Calculated properties

- AlIn2Si3C3N3 (space group P31m): RPA@r²SCAN AlSiCN–InSiCN mixing energy (P3m1 endmembers as reference) -8.783 meV atom⁻¹
- Sc4ZrCu (space group P4/mmm, No. 123), neutral interstitial Cu (Cu_i), 24-atom cell, chemical potentials of the pure elements: DFT-PBEsol formation enthalpy 0.70 eV
- Fe6Ge2P (space group P-62m, No. 189): PBEsol+DMFT highest long-lived on-site d-electron moment in the paramagnetic (PM) phase 1.869 Bohr magnetons, maximum short-time (τ = 0) d-shell moment 2.318 Bohr magnetons, quasiparticle mass renormalisation 3.786
- Co3NiCu4 (space group Amm2, No. 38), neutral Cu vacancy defect (Vac_Cu) (next to 4 Co, 6 Cu and 2 Ni), 32-atom cell, chemical potentials of the pure elements: DFT-r2SCAN formation enthalpy 1.30 eV
- AgIn3As2S2 (space group P-4m2), Se substituting for As, 1 in 8: TM (remark: doubtful: it includes the strain energy of another functional's geometry) substitution energy E_sub -0.01 eV
- Ir4Ni (space group R-3m, No. 166), (10-11) slab, 7.0 Å thick film: PET-OMat-S (machine-learned potential) surface energy per unit area 2.70 J/m2
- Fe2Co2Al7 (space group C2/m), (010) surface, 7.4 Å film: DFT-PBEsol surface energy per unit area 2.21 J/m2
- Au2ZnAl2 (space group Pmmn, No. 59), (010) slab, 6.5 Å thick film: DFT-r2SCAN (remark: doubtful) electronic density of states near the Fermi level (within about 0.2 eV) 0.221 states/eV per atom
- TaIrCoAl (space group P4mm, No. 99): DFT-r2SCAN unit-cell parameter a 2.851 angstrom, lattice parameter c 6.711 angstrom
- γ′-Ni3Al (space group Pm-3m, No. 221): MS0 electronic density of states near the Fermi level (within about 0.4 eV) 0.445 states/eV per atom, spin polarization P close to the Fermi level -45.73 %, largest local magnetic moment (spin contribution) 0.387 Bohr magnetons; vs experimental value: ordered moment 0.075 μB (cubic Cu3Au type (L1_2), for Ni, magnetisation)
- SrAuAs (space group P-6m2, No. 187), neutral interstitial As (As_i), 36-atom cell, chemical potentials of the pure elements: SevenNet-0 (machine-learned potential) formation enthalpy 0.84 eV
- SiN2 (space group Pa-3), Cl substituting for Si, 1 in 16: DFT-r2SCAN unit-cell parameter a 4.477 angstrom, mean dopant–neighbour distance over the 6 closest atoms 2.096 angstrom, relative variation of the volume per atom 2.503 %
- CaAu10Cu2 (space group P-1, No. 2), neutral Au vacancy defect (Vac_Au) (12-fold site), 26 atoms/cell: DFT-HSE06 electronic density of states near the Fermi level (within about 0.4 eV) 0.232 states/eV per atom
- monoclinic Cu2SiS3: revPBE0 theoretical maximum gap around the Fermi energy 3.173 eV, theoretical energy separation between the highest filled and lowest empty states 3.173 eV; vs experimental value: band gap 2.56 eV (powder)
- TlCdBr3 (space group Pnma), (001) surface, 15.2 Å film: SG4 ionization energy 6.15 eV
- Ta4Pt5Zn (space group P4/mmm), Pd substituting for Pt (site 1 of 3), 20% Pd: DFT-PBEsol electronic density of states near the Fermi level (within about 0.4 eV) 0.534 states/eV per atom